[DFT-r2SCAN] CdNi3 [I4/mmm]: volume = 12.6 Å³ per atom
[DFT-PBEsol] Al5CuRh4 [P4/mmm]: volume = 13.2 Å³ per atom
[PET-OMat-S (machine-learned potential)] ordered Ta1.5Nb1.5W2Mo2 [Cmmm]: volume = 16.9 Å³ per atom
[DFT-r2SCAN] VCrIr6 [P4/mmm]: volume = 13.8 Å³ per atom
[DFT-r2SCAN] InNi2Co2U [C222_1]: volume = 13.8 Å³ per atom
[SevenNet-0 (machine-learned potential)] ordered Mg0.5Zn0.5SnAs2 [C2]: volume = 27.5 Å³ per atom
[DFT-PBEsol] Ta2Ru [C2/m], -1.2% uniaxial strain along [100]: volume = 16.2 Å³ per atom
[DFT-HSE06] CuNi2Se4 [C2/m]: volume = 17.6 Å³ per atom
[LDA+U] MnPbBa2O6 [P-3m1], spins parallel: volume = 15.4 Å³ per atom
[PET-OMat-S (machine-learned potential)] Sr6SbP5 [P31m]: volume = 30.2 Å³ per atom
[DFT-PBEsol] Pb3CdS3Se [Pmmm]: volume = 25.0 Å³ per atom
[DFT-r2SCAN] As2SeO6 [Ccce] (remark: doubtful: it relaxed to a cell whose proportions differ from the given one's by over 8%): volume = 12.5 Å³ per atom
[DFT-PBEsol] ordered Sn0.5Ge0.5Se [C2/m] (remark: doubtful: it relaxed to a cell whose proportions differ from the given one's by over 8%): volume = 23.8 Å³ per atom
[PET-OMAD-S (machine-learned potential)] InTe [Fm-3m], +1.2% uniaxial strain along [111]: volume = 29.1 Å³ per atom [experiment: unstrained InTe (Fm-3m): volume 29.22 Å³/atom (diffraction)]
[HSE06+D3(BJ)] C6H6FNO [P21]: volume = 10.5 Å³ per atom
[rVV10] krypton(II) fluoride [Fm-3m], at 4 GPa: volume = 16.9 Å³ per atom
[HSE06+D3] C5H10N2O7P2 [P-1], at 4 GPa: volume = 8.0 Å³ per atom [experiment: C5H10N2O7P2 (P-1) at ambient pressure: volume 9.14 Å³/atom (298 K, diffraction)]
[TM] BiSn2Au [P4/mmm]: volume = 24.5 Å³ per atom
[DFT-r2SCAN] AlCoIrMn [P4/nmm], +1.6% uniaxial strain along [001]: volume = 13.0 Å³ per atom
[DFT-PBEsol] ordered AgCd0.5Zn1.5GaS4 [P1], -1.5% uniaxial strain along [010]: volume = 20.6 Å³ per atom
[SCAN+rVV10] TiSnS2Se2 [P-3m1]: volume = 22.8 Å³ per atom
[revM06] RhThP [F-43m]: volume = 21.8 Å³ per atom
[DFT-r2SCAN] ZnCu2Sr2O2S2 [I4/mmm]: volume = 15.8 Å³ per atom
[DFT-r2SCAN] ZnCaSiGeN4 [I-4], +2% biaxial strain in the (001) plane: volume = 11.9 Å³ per atom